Compound, Space group, System, Theory, Volume [Å³ per atom], measured
L21 MnCo2Al, -, ε_biax = -0.8% in the (110) plane, MACE-MPA-0 (machine-learned potential), 11.6, -
Fr2HfH6, P-3m1, -, SG4, 19.3, -
spinel Li2MoO4, -, -, PET-OMAD-S (machine-learned potential), 10.6, "Li2MoO4 (R-3): volume 13.49 Å³/atom (150 K, diffraction)"
Ba2MnB2O6, C2/m, spins alternating (110) planes, r2SCAN, 12.9, -